Task: estimate the HSE06 hybrid DFT result for MgNiCuZn (space group F-43m) (at 5 GPa) (remark: without LO-TO splitting).
Answer: top optical phonon 317 cm-1

Q: What does HSE12 give for IrNiCuAl3 (space group #99) (remark: without LO-TO splitting)?
A: The top optical phonon is 420 cm-1.

Q: What does vdW-DF2 give for SrSnWO6 (space group #149) (remark: without LO-TO splitting)?
A: The top optical phonon is 715 cm-1.

Task: estimate the DFT (PBEsol) result for wurtzite GaP (space group P63mc) (-1.5% biaxial strain in the (11-20) plane) (remark: without LO-TO splitting).
Answer: top optical phonon 382 cm-1
In the lab, unstrained GaP (zinc blende, F-43m) shows a highest zone-centre phonon of 367 cm⁻¹ (Raman spectroscopy).

Task: estimate the HSE06 hybrid DFT result for Hf2GeN (space group P63/mmc) (remark: without LO-TO splitting).
Answer: top optical phonon 543 cm-1

Task: estimate the DFT (PBEsol) result for Ga2AlN2P (space group #156) (remark: without LO-TO splitting).
Answer: top optical phonon 632 cm-1

Q: What does DFT (PBEsol) give for Rh3Pt3Au2Zn4 (space group I4/mmm) (-1.6% uniaxial strain along [001]) (remark: without LO-TO splitting)?
A: The top optical phonon is 245 cm-1.

Q: What does MACE-MPA-0 (machine-learned potential) give for LiYSSe (space group #160) (remark: without LO-TO splitting)?
A: The top optical phonon is 292 cm-1.

Task: estimate the HSE06 hybrid DFT result for Al3PAsSb (space group #8) (strained +2.25% in shear between [010] and [001]) (remark: without LO-TO splitting).
Answer: top optical phonon 424 cm-1

Task: estimate the r2SCAN meta-GGA result for Sr3Ga2SnSi (space group Imm2) (+1.5% shear strain between [001] and [100]) (remark: without LO-TO splitting).
Answer: top optical phonon 269 cm-1

Task: estimate the optPBE-vdW result for Ti3Mo2Cu (space group #123) (remark: without LO-TO splitting).
Answer: top optical phonon 277 cm-1

Task: estimate the r2SCAN meta-GGA result for NaAlSnTeSe3 (space group #1) (at 6 gigapascals) (remark: without LO-TO splitting).
Answer: top optical phonon 405 cm-1

Task: estimate the HSEsol result for TiTa2C2 (space group Immm) (on the lattice of HfTa2C2) (remark: without LO-TO splitting).
Answer: top optical phonon 655 cm-1

Task: estimate the DFT (PBEsol) result for CuAuSn (space group #139) (under uniaxial strain of +3% in the [110] direction) (remark: without LO-TO splitting).
Answer: top optical phonon 184 cm-1

Task: estimate the r2SCAN meta-GGA result for SbTe3 (space group #123) (remark: without LO-TO splitting).
Answer: top optical phonon 150 cm-1

Task: estimate the r2SCAN+D3(BJ) result for Cs3WO3F3 (space group #146) (remark: without LO-TO splitting).
Answer: top optical phonon 917 cm-1

Task: estimate the PET-OMat-S (machine-learned potential) result for AgCuSn2 (space group P4/mmm) (remark: without LO-TO splitting).
Answer: top optical phonon 114 cm-1

Q: What does SevenNet-l3i5 (machine-learned potential) give for Dy2AsO2 (space group I4/mmm) (remark: without LO-TO splitting)?
A: The top optical phonon is 550 cm-1.

Q: What does DFT (PBEsol) give for MnCoZn4 (space group #123) (remark: without LO-TO splitting)?
A: The top optical phonon is 262 cm-1.

Task: estimate the DFT (PBEsol) result for Cs2TlVSe4 (space group I-42m) (at 0.5 GPa) (remark: without LO-TO splitting).
Answer: top optical phonon 383 cm-1

Q: What does HSE06 hybrid DFT give for FeSb2 (space group I4/mcm) (remark: without LO-TO splitting)?
A: The top optical phonon is 173 cm-1.
Experimentally, FeSb2 (orthorhombic Pnnm) has a highest zone-centre phonon of 276.9 cm⁻¹ (single crystal, 5 K, infrared reflectance).

Q: What does DFT (PBEsol) give for rubidium hydrogen sulfide (RbHS) (space group #11) ((010) biaxial strain, ε = -1.5%) (remark: without LO-TO splitting)?
A: The top optical phonon is 2564 cm-1.

Task: estimate the SevenNet-0 (machine-learned potential) result for LiCdBiF6 (space group P3) (remark: without LO-TO splitting).
Answer: top optical phonon 407 cm-1

Task: estimate the r2SCAN meta-GGA result for Lu2O3 (space group Pbcn) (remark: without LO-TO splitting).
Answer: top optical phonon 597 cm-1
As measured, Lu2O3 (Ia-3) has a highest zone-centre phonon of 612 cm⁻¹ (Raman).

Q: What does DFT (PBEsol) give for CaMgZn2In (space group I-4m2) (on the lattice of CaMgZn2Al) (remark: without LO-TO splitting)?
A: The top optical phonon is 264 cm-1.

Task: estimate the DFT (PBEsol) result for AgZnAsO4 (space group #82) (remark: without LO-TO splitting).
Answer: top optical phonon 790 cm-1

Task: estimate the r2SCAN+D3(BJ)-ATM result for LuInGa2N4 (space group #82) (remark: without LO-TO splitting).
Answer: top optical phonon 645 cm-1

Task: estimate the MACE-MPA-0 (machine-learned potential) result for SnGe6C (space group #156) (+2.25% [0001] uniaxial strain, lateral dimensions fixed) (remark: without LO-TO splitting).
Answer: top optical phonon 419 cm-1

Task: estimate the GFN1-xTB (tight binding) result for Cu7Ge (space group #225) (remark: without LO-TO splitting).
Answer: top optical phonon 147 cm-1

Q: What does r2SCAN+D3(BJ)-ATM give for KLiZrF6 (space group #149) (remark: without LO-TO splitting)?
A: The top optical phonon is 579 cm-1.

Task: estimate the PET-OMAD-S (machine-learned potential) result for zinc telluride (ZnTe) (space group #181) (strained +2.25% in shear between [0001] and [1-100]) (remark: without LO-TO splitting).
Answer: top optical phonon 205 cm-1
In the lab, unstrained ZnTe (zinc blende, F-43m) shows a highest zone-centre phonon of 177 cm⁻¹ (single crystal, 300 K, off-resonance Raman).

Q: What does vdW-DF-C09 give for strontium carbonate (SrCO3) (space group #44) (remark: without LO-TO splitting)?
A: The top optical phonon is 1438 cm-1.
Experimentally, SrCO3 (Pnma) has a highest zone-centre phonon of 1546 cm⁻¹ (298 K, Raman spectroscopy).